AlGaTe4Zn in I-4, No. 82 by HSE06 hybrid DFT -> calculated bandgap 1.93 eV
F6Li3Tl in R3, No. 146 by r2SCAN meta-GGA -> calculated bandgap 3.92 eV
FeSi2U in P2_1/m, No. 11, no spin by r2SCAN meta-GGA -> calculated bandgap 0.00 eV
FNTh in P4/nmm, No. 129 by HSE06 hybrid DFT -> calculated bandgap 3.72 eV; vs measured: FNTh (R-3m): band gap 3.0 eV (approximate experimental value)
Na2P3 in C2/m, No. 12 by r²SCAN+rVV10 -> calculated bandgap 0.51 eV
BiF4Na in P3, No. 143 by DD-r²SCANH with spin-orbit coupling -> calculated bandgap 7.29 eV
MoO3 in P63 by HSE06 hybrid DFT -> calculated bandgap 3.73 eV; vs measured: MoO3 (orthorhombic alpha-MoO3, Pnma): band gap 3.2 eV
CsLiSi2 in Fd-3m by HSE06 hybrid DFT -> calculated bandgap 1.17 eV
ordered Cs0.5Rb0.5O in C222_1, No. 20 by HSE06 hybrid DFT -> calculated bandgap 3.41 eV
AsBaO4Tl in Pnma, No. 62 by HSEsol -> calculated bandgap 4.82 eV
Ag2KS4Sb in I-42m, No. 121 by HSE06 hybrid DFT -> calculated bandgap 1.41 eV
BeCuP in P4/nmm, No. 129, no spin by r2SCAN meta-GGA -> calculated bandgap 0.77 eV